Calculated properties

Formula & Symmetry & Case & Method & Remark & Result & observed \\
\hline
K$_{2}$SbBr$_{5}$ & C2 & - & DFT (r2SCAN) & - & atomic volume 42.9 A^3/atom & - \\
PdB$_{4}$ & R$\bar{3}$m & - & DFT (PBEsol) & - & theoretical band gap 0.00 eV & - \\
CsCl-type FeSi & - & +1% equibiaxial strain in (001) & HISS & - & atomic volume 9.9 A^3/atom & - \\
Mo$_{3}$C$_{2}$P & R32 & - & DFT (LDA) & - & E$_{f}$ -0.21 eV/atom & - \\
RbCl & R3m & - & PET-OMAD-S (machine-learned potential) & - & atomic volume 34.9 A^3/atom & RbCl (Fm-3m): volume = 35.63 Å³/atom (diffraction) \\
Ca$_{2}$Sr$_{2}$BaTe$_{5}$ & C2/m & - & MACE-MPA-0 (machine-learned potential) & - & shear sound speed (polycrystalline) 2.170 km s⁻¹; elastic-constant Debye temperature T$_{D}$ 214.7 K & - \\
SrCaRhGa & R3m & - & hybrid DFT (HSE06) & - & theoretical band gap 0.00 eV & - \\
In$_{3}$PtLa$_{4}$ & Pmm2 & - & DFT (PBEsol) & - & atomic volume 29.5 A^3/atom & - \\
InZnRh$_{2}$ & P4/mmm & - & hybrid DFT (HSE06) & - & elastic stiffness constant C$_{13}$ 136.1 GPa; elastic stiffness constant C$_{33}$ 272.9 GPa; elastic stiffness constant C$_{44}$ 98.48 GPa; Poisson's ratio (Hill) 0.297; polycrystalline longitudinal elastic wave velocity v$_{l}$ 5.203 km s⁻¹; shear sound speed (polycrystalline) 2.797 km s⁻¹ & - \\
Na$_{2}$K$_{2}$GeO$_{4}$ & C2/m & - & hybrid DFT (HSE06) & without LO-TO splitting & top zone-centre optical mode 562 cm^-1 & - \\
SrCa2Mg6Sb6 & P-31m & - & PET-OMat-S (machine-learned potential) & - & bulk modulus K 40 GPa & - \\
ZnHgCdMgTe$_{4}$ & Pm & - & PBEsol+D3(BJ) & - & theoretical band gap 0.66 eV & - \\
SnTiS$_{4}$ & I$\bar{4}$ & - & mBEEF & - & E$_{f}$ -0.79 eV/atom & - \\
TlKS$_{2}$ & P$\bar{6}$m2 & - & SCAN+rVV10 & - & m$_{h}$* (harmonic average over directions) 1.274 m_e & - \\
stibnite-type Bi$_{2}$S$_{3}$ & - & - & r2SCAN+D3(BJ)-ATM & - & atomic volume 25.2 A^3/atom & volume = 25.35 Å³/atom (diffraction) \\
Ta2RhAu3 & Pm & - & r2SCAN+D3(BJ)-ATM & - & atomic volume 16.5 A^3/atom & - \\
AuCuRb$_{2}$O$_{4}$ & Amm2 & - & DFT (PBEsol) & - & shear sound speed (polycrystalline) 1.673 km s⁻¹; elastic-constant Debye temperature T$_{D}$ 203.6 K & - \\
ZrHfSe$_{2}$Te$_{2}$ & P$\bar{3}$m1 & - & HSE12 & - & theoretical band gap 0.00 eV & - \\
WMoRu3Ir3 & Amm2 & - & PET-OMAD-S (machine-learned potential) & - & bulk modulus K 326 GPa & - \\
Cu$_{2}$V$_{2}$C & R$\bar{3}$m & in the unit cell of V$_{2}$Pd$_{2}$C & hybrid DFT (HSE06) & - & theoretical band gap 0.00 eV & - \\
Ca2LaAlN & P4/mmm & on the lattice of Ca2LaInN & r2SCAN+SOC & - & D(E) averaged from about 0.2 eV below to about 0.2 eV above E$_{F}$ 0.888 states/eV per atom & - \\
Co3N & P-6m2 & - & v2-sregTM & - & total magnetic moment per atom 0.92 μ_B/atom & - \\
TiCdLiNaO$_{4}$ & I$\bar{4}$ & - & DFT (r2SCAN) & - & atomic volume 13.3 A^3/atom & - \\
Sn$_{4}$SSe$_{3}$ & R$\bar{3}$m & under uniaxial strain of -3.6% in the [1$\bar{1}$00] direction & DFT (r2SCAN) & - & atomic volume 26.2 A^3/atom & - \\
OsThH$_{6}$ & R$\bar{3}$m & +2% equibiaxial strain in (10$\bar{1}$0) & hybrid DFT (HSE06) & - & theoretical direct gap E$_{g}$,dir 3.623 eV & - \\
Sn$_{3}$Te$_{2}$I$_{2}$ & C2/m & - & PET-OMAD-S (machine-learned potential) & - & atomic volume 36.0 A^3/atom & - \\
Mg2Cd4S5Se & Pmm2 & - & hybrid DFT (HSE06) & - & atomic volume 19.9 A^3/atom & - \\
Ga4AlP2Sb3 & R3m & on the lattice of Ga4AlP2As3 & DFT (LDA) & - & D(E) averaged from about 0.2 eV below to about 0.2 eV above E$_{F}$ 0.048 states/eV per atom & - \\
MgHfZn2 & Fm-3m & - & HSE12 & - & lowest ω$_{opt}$(Γ) (< 0 if imaginary) 145.6 cm^-1 & - \\
InAsS3 & Cmc21 & - & rVV10 & - & electron band mass 0.28 m_e & - \\
PtGdInGe$_{2}$ & I$\bar{4}$m2 & - & DFT (r2SCAN) & - & E$_{f}$ -0.51 eV/atom & - \\
Al$_{2}$MgS$_{4}$ & P$\bar{4}$2m & - & DFT (PBEsol) & - & maximum zone-centre phonon frequency ω$_{max}$ of the modelled cell 485.1 cm^-1 & - \\